{"compound": "LiScS₂", "space_group": "R3̄m", "method": "PBEsol on HSE06 bands+SOC", "directionally averaged electron mobility at room temperature [cm² V⁻¹ s⁻¹]": 71.51, "mobility of electrons within the basal plane at room temperature [cm² V⁻¹ s⁻¹]": 77.65, "electron mobility (∥ c, 300 K) [cm² V⁻¹ s⁻¹]": 59.22, "longitudinal electron mobility (parallel to stress, 300 K) [cm² V⁻¹ s⁻¹]": 77.65, "average μe perpendicular to the stress direction at room temperature [cm² V⁻¹ s⁻¹]": 68.44, "μp at room temperature (isotropic average) [cm² V⁻¹ s⁻¹]": 36.60}
{"compound": "InGaN2", "space_group": "R-3m", "system": "+1% uniaxial strain along [0001]", "method": "PBEsol on HSE06 bands+SOC", "directionally averaged electron mobility at room temperature [cm² V⁻¹ s⁻¹]": 580.4, "longitudinal electron mobility (parallel to stress, 300 K) [cm² V⁻¹ s⁻¹]": 602.4, "average μe perpendicular to the stress direction at room temperature [cm² V⁻¹ s⁻¹]": 569.3, "μp at room temperature (isotropic average) [cm² V⁻¹ s⁻¹]": 64.54, "hole mobility parallel to the applied stress at room temperature [cm² V⁻¹ s⁻¹]": 77.37, "mean hole mobility transverse to the applied stress at room temperature [cm² V⁻¹ s⁻¹]": 58.12}
{"compound": "cubic ZnS", "system": "under +2.25% shear between [001] and [110]", "method": "PBEsol on HSE06 bands+SOC", "directionally averaged electron mobility at room temperature [cm² V⁻¹ s⁻¹]": 457.1, "μp at room temperature (isotropic average) [cm² V⁻¹ s⁻¹]": 63.91, "experiment": "unstrained ZnS (zincblende, F-43m): electron mobility 165 cm²/(V s) (300 K, intrinsic); unstrained ZnS (β, zincblende, F-43m): hole mobility 10 cm²/(V s)"}
{"compound": "ZnGeN₂", "space_group": "R3̄m", "system": "ε_biax = -1.2% in the (0001) plane", "method": "PBEsol on HSE06 bands+SOC", "directionally averaged electron mobility at room temperature [cm² V⁻¹ s⁻¹]": 238.0, "average in-plane electron mobility at room temperature (strain plane) [cm² V⁻¹ s⁻¹]": 249.7, "cross-plane electron mobility (normal to the strained plane, 300 K) [cm² V⁻¹ s⁻¹]": 214.7, "μp at room temperature (isotropic average) [cm² V⁻¹ s⁻¹]": 64.11, "average hole mobility in the strained plane at room temperature [cm² V⁻¹ s⁻¹]": 53.12, "hole mobility μh normal to the plane of strain at room temperature [cm² V⁻¹ s⁻¹]": 86.07, "experiment": "ZnGeN2 (phase not stated): electron mobility 17 cm²/(V s) (298 K, Hall mobility, highest among MOCVD films on sapphire, unintentional n-type 2e18-2e19 cm-3)"}
{"compound": "AlBP₂", "space_group": "R3m", "system": "ε_biax = -1.5% in the (112̄0) plane", "method": "PBEsol on HSE06 bands+SOC", "directionally averaged electron mobility at room temperature [cm² V⁻¹ s⁻¹]": 667.0, "cross-plane electron mobility (normal to the strained plane, 300 K) [cm² V⁻¹ s⁻¹]": 861.8, "hole mobility μh normal to the plane of strain at room temperature [cm² V⁻¹ s⁻¹]": 315.2}
{"compound": "AlGaN₂", "space_group": "R3̄m", "method": "PBEsol on HSE06 bands+SOC", "directionally averaged electron mobility at room temperature [cm² V⁻¹ s⁻¹]": 541.2, "mobility of electrons within the basal plane at room temperature [cm² V⁻¹ s⁻¹]": 513.7, "electron mobility (∥ c, 300 K) [cm² V⁻¹ s⁻¹]": 596.1, "μp at room temperature (isotropic average) [cm² V⁻¹ s⁻¹]": 42.13, "mobility of holes parallel to the basal plane at room temperature [cm² V⁻¹ s⁻¹]": 39.90, "c-axis hole mobility at room temperature [cm² V⁻¹ s⁻¹]": 46.59, "experiment": "Al0.5Ga0.5N (alloy, P63mc): electron mobility 74 cm²/(V s) (film, 4.4e+18 carriers per cm³, n-type, Si-In co-doped), electron mobility 33.6 cm²/(V s) (film, doped, 1.4e+18 carriers per cm³, 295 K, Hall mobility, van der Pauw Hall effect); Al0.5Ga0.5N (alloy, wurtzite, P63mc): hole mobility 2.7 cm²/(V s) (film, 2.2e+17 carriers per cm³, p-type, Mg-doped, on AlN/sapphire template)"}
{"compound": "GeC", "space_group": "R3̄m", "system": "ε_biax = +2.4% in the (0001) plane", "method": "PBEsol on HSE06 bands+SOC", "directionally averaged electron mobility at room temperature [cm² V⁻¹ s⁻¹]": 299.8, "average in-plane electron mobility at room temperature (strain plane) [cm² V⁻¹ s⁻¹]": 262.3, "cross-plane electron mobility (normal to the strained plane, 300 K) [cm² V⁻¹ s⁻¹]": 374.8}
{"compound": "BN", "space_group": "F-43m", "system": "+2% biaxial strain in the (001) plane", "method": "PBEsol on HSE06 bands+SOC", "directionally averaged electron mobility at room temperature [cm² V⁻¹ s⁻¹]": 974.1, "average in-plane electron mobility at room temperature (strain plane) [cm² V⁻¹ s⁻¹]": 1206, "cross-plane electron mobility (normal to the strained plane, 300 K) [cm² V⁻¹ s⁻¹]": 511.0, "μp at room temperature (isotropic average) [cm² V⁻¹ s⁻¹]": 533.3, "average hole mobility in the strained plane at room temperature [cm² V⁻¹ s⁻¹]": 552.4, "hole mobility μh normal to the plane of strain at room temperature [cm² V⁻¹ s⁻¹]": 495.2, "experiment": "BN (cubic, F-43m): hole mobility 500 cm²/(V s) (5e+18 carriers per cm³, Hall mobility, p-type); unstrained BN (cubic, F-43m): electron mobility 200 cm²/(V s) (300 K)"}
{"compound": "cubic BAs", "method": "PBEsol on HSE06 bands+SOC", "directionally averaged electron mobility at room temperature [cm² V⁻¹ s⁻¹]": 1347, "average in-plane electron mobility at room temperature (strain plane) [cm² V⁻¹ s⁻¹]": 1347, "cross-plane electron mobility (normal to the strained plane, 300 K) [cm² V⁻¹ s⁻¹]": 1347, "μp at room temperature (isotropic average) [cm² V⁻¹ s⁻¹]": 2135, "average hole mobility in the strained plane at room temperature [cm² V⁻¹ s⁻¹]": 2135, "hole mobility μh normal to the plane of strain at room temperature [cm² V⁻¹ s⁻¹]": 2135}
{"compound": "delafossite AgInO₂", "system": "ε_biax = +1.5% in the (0001) plane", "method": "PBEsol on HSE06 bands+SOC", "directionally averaged electron mobility at room temperature [cm² V⁻¹ s⁻¹]": 315.9, "average in-plane electron mobility at room temperature (strain plane) [cm² V⁻¹ s⁻¹]": 291.1, "cross-plane electron mobility (normal to the strained plane, 300 K) [cm² V⁻¹ s⁻¹]": 365.7, "μp at room temperature (isotropic average) [cm² V⁻¹ s⁻¹]": 13.28, "average hole mobility in the strained plane at room temperature [cm² V⁻¹ s⁻¹]": 14.87, "hole mobility μh normal to the plane of strain at room temperature [cm² V⁻¹ s⁻¹]": 10.11, "experiment": "AgInO2 (delafossite, R-3m): electron mobility 1.4 cm²/(V s) (film, 3.3e+20 carriers per cm³, 298 K, Hall mobility, n-type, Sn doped)"}
{"compound": "BaAlGeH", "space_group": "P3m1", "system": "-0.8% [0001] uniaxial strain", "method": "PBEsol on HSE06 bands+SOC", "directionally averaged electron mobility at room temperature [cm² V⁻¹ s⁻¹]": 136.5, "longitudinal electron mobility (parallel to stress, 300 K) [cm² V⁻¹ s⁻¹]": 48.93, "average μe perpendicular to the stress direction at room temperature [cm² V⁻¹ s⁻¹]": 180.2, "μp at room temperature (isotropic average) [cm² V⁻¹ s⁻¹]": 167.6, "hole mobility parallel to the applied stress at room temperature [cm² V⁻¹ s⁻¹]": 86.37, "mean hole mobility transverse to the applied stress at room temperature [cm² V⁻¹ s⁻¹]": 208.3}
{"compound": "zinc-blende GaSb", "system": "under 2 GPa", "method": "PBEsol on HSE06 bands+SOC", "directionally averaged electron mobility at room temperature [cm² V⁻¹ s⁻¹]": 1563, "μp at room temperature (isotropic average) [cm² V⁻¹ s⁻¹]": 1081, "experiment": "GaSb (cubic, F-43m) at ambient pressure: electron mobility 5000 cm²/(V s) (300 K); GaSb (zincblende, F-43m) at ambient pressure: hole mobility 1000 cm²/(V s) (300 K)"}
{"compound": "InAl₂N₃", "space_group": "I4̄m2", "method": "PBEsol on HSE06 bands+SOC", "directionally averaged electron mobility at room temperature [cm² V⁻¹ s⁻¹]": 716.0, "mobility of electrons within the basal plane at room temperature [cm² V⁻¹ s⁻¹]": 678.3, "electron mobility (∥ c, 300 K) [cm² V⁻¹ s⁻¹]": 791.4, "μp at room temperature (isotropic average) [cm² V⁻¹ s⁻¹]": 21.33, "mobility of holes parallel to the basal plane at room temperature [cm² V⁻¹ s⁻¹]": 22.25, "c-axis hole mobility at room temperature [cm² V⁻¹ s⁻¹]": 19.48}
{"compound": "AlBNAs", "space_group": "R3m", "system": "ε_biax = -2% in the (0001) plane", "method": "PBEsol on HSE06 bands+SOC", "directionally averaged electron mobility at room temperature [cm² V⁻¹ s⁻¹]": 411.6, "average in-plane electron mobility at room temperature (strain plane) [cm² V⁻¹ s⁻¹]": 377.1, "cross-plane electron mobility (normal to the strained plane, 300 K) [cm² V⁻¹ s⁻¹]": 480.7}
{"compound": "ScAlN₂", "space_group": "P4̄m2", "method": "PBEsol on HSE06 bands+SOC", "remark": "doubtful", "directionally averaged electron mobility at room temperature [cm² V⁻¹ s⁻¹]": 280.0, "mobility of electrons within the basal plane at room temperature [cm² V⁻¹ s⁻¹]": 298.0, "electron mobility (∥ c, 300 K) [cm² V⁻¹ s⁻¹]": 244.0}
{"compound": "MgZnSe₂", "space_group": "P3m1", "system": "ε_biax = -1.5% in the (0001) plane", "method": "PBEsol on HSE06 bands+SOC", "directionally averaged electron mobility at room temperature [cm² V⁻¹ s⁻¹]": 488.0, "average in-plane electron mobility at room temperature (strain plane) [cm² V⁻¹ s⁻¹]": 503.8, "cross-plane electron mobility (normal to the strained plane, 300 K) [cm² V⁻¹ s⁻¹]": 456.4, "μp at room temperature (isotropic average) [cm² V⁻¹ s⁻¹]": 51.14, "average hole mobility in the strained plane at room temperature [cm² V⁻¹ s⁻¹]": 67.02, "hole mobility μh normal to the plane of strain at room temperature [cm² V⁻¹ s⁻¹]": 19.38}
{"compound": "3C-SiC", "method": "PBEsol on HSE06 bands+SOC", "directionally averaged electron mobility at room temperature [cm² V⁻¹ s⁻¹]": 2033, "μp at room temperature (isotropic average) [cm² V⁻¹ s⁻¹]": 167.6, "experiment": "electron mobility 800 cm²/(V s) (295 K, Hall mobility), hole mobility 40 cm²/(V s) (3C, 298 K)"}
{"compound": "zinc-blende InP", "space_group": "F4̄3m", "system": "-1.2% [111] uniaxial strain", "method": "PBEsol on HSE06 bands+SOC", "directionally averaged electron mobility at room temperature [cm² V⁻¹ s⁻¹]": 3672, "longitudinal electron mobility (parallel to stress, 300 K) [cm² V⁻¹ s⁻¹]": 3577, "average μe perpendicular to the stress direction at room temperature [cm² V⁻¹ s⁻¹]": 3720, "μp at room temperature (isotropic average) [cm² V⁻¹ s⁻¹]": 273.7, "hole mobility parallel to the applied stress at room temperature [cm² V⁻¹ s⁻¹]": 580.4, "mean hole mobility transverse to the applied stress at room temperature [cm² V⁻¹ s⁻¹]": 120.3, "experiment": "unstrained InP (F-43m): electron mobility 4700 cm²/(V s) (300 K, Hall mobility, highest experimental value), hole mobility 150 cm²/(V s) (low-field)"}
{"compound": "B1 CaS", "method": "PBEsol on HSE06 bands+SOC", "directionally averaged electron mobility at room temperature [cm² V⁻¹ s⁻¹]": 79.59}
{"compound": "B3N2P", "space_group": "I-4m2", "system": "+2% biaxial strain in the (100) plane", "method": "PBEsol on HSE06 bands+SOC", "directionally averaged electron mobility at room temperature [cm² V⁻¹ s⁻¹]": 397.1, "average in-plane electron mobility at room temperature (strain plane) [cm² V⁻¹ s⁻¹]": 399.8, "cross-plane electron mobility (normal to the strained plane, 300 K) [cm² V⁻¹ s⁻¹]": 391.6, "μp at room temperature (isotropic average) [cm² V⁻¹ s⁻¹]": 84.42, "average hole mobility in the strained plane at room temperature [cm² V⁻¹ s⁻¹]": 7.377, "hole mobility μh normal to the plane of strain at room temperature [cm² V⁻¹ s⁻¹]": 238.5}
{"compound": "2H-SnS₂", "method": "PBEsol on HSE06 bands+SOC", "directionally averaged electron mobility at room temperature [cm² V⁻¹ s⁻¹]": 73.92, "mobility of electrons within the basal plane at room temperature [cm² V⁻¹ s⁻¹]": 78.19, "electron mobility (∥ c, 300 K) [cm² V⁻¹ s⁻¹]": 65.38, "average in-plane electron mobility at room temperature (strain plane) [cm² V⁻¹ s⁻¹]": 78.19, "cross-plane electron mobility (normal to the strained plane, 300 K) [cm² V⁻¹ s⁻¹]": 65.38, "μp at room temperature (isotropic average) [cm² V⁻¹ s⁻¹]": 17.39, "experiment": "electron mobility 50 cm²/(V s) (single crystal), electron mobility 46 cm²/(V s) (single crystal, 298 K, n-type, vapor transport, annealed 500 C in sulfur)"}
{"compound": "AlSb", "space_group": "F4̄3m", "system": "ε_biax = +4.5% in the (001) plane", "method": "PBEsol on HSE06 bands+SOC", "directionally averaged electron mobility at room temperature [cm² V⁻¹ s⁻¹]": 520.0, "average in-plane electron mobility at room temperature (strain plane) [cm² V⁻¹ s⁻¹]": 681.4, "cross-plane electron mobility (normal to the strained plane, 300 K) [cm² V⁻¹ s⁻¹]": 197.2, "μp at room temperature (isotropic average) [cm² V⁻¹ s⁻¹]": 1607, "average hole mobility in the strained plane at room temperature [cm² V⁻¹ s⁻¹]": 1169, "hole mobility μh normal to the plane of strain at room temperature [cm² V⁻¹ s⁻¹]": 2482, "experiment": "unstrained AlSb (ZnS type, F-43m): electron mobility 200 cm²/(V s), hole mobility 420 cm²/(V s)"}
{"compound": "MgO", "space_group": "Fm-3m", "method": "PBEsol on HSE06 bands+SOC", "directionally averaged electron mobility at room temperature [cm² V⁻¹ s⁻¹]": 296.2, "average in-plane electron mobility at room temperature (strain plane) [cm² V⁻¹ s⁻¹]": 296.2, "cross-plane electron mobility (normal to the strained plane, 300 K) [cm² V⁻¹ s⁻¹]": 296.2, "experiment": "electron mobility 10 cm²/(V s)"}
{"compound": "zinc-blende InN", "method": "PBEsol on HSE06 bands+SOC", "directionally averaged electron mobility at room temperature [cm² V⁻¹ s⁻¹]": 10420, "experiment": "electron mobility 220 cm²/(V s) (zincblende, 300 K)"}